{"formula": "Pb3P4", "sg": "P-43m", "xc": "hybrid DFT (HSE06)", "E_form [eV/atom]": 0.39}
{"formula": "MoCo3", "sg": "R-3m", "xc": "DFT-PBEsol", "E_form [eV/atom]": -0.09, "lab value": "MoCo3 (P63/mmc): formation enthalpy = -21.2 kJ/mol (298 K, solid-electrolyte emf data)"}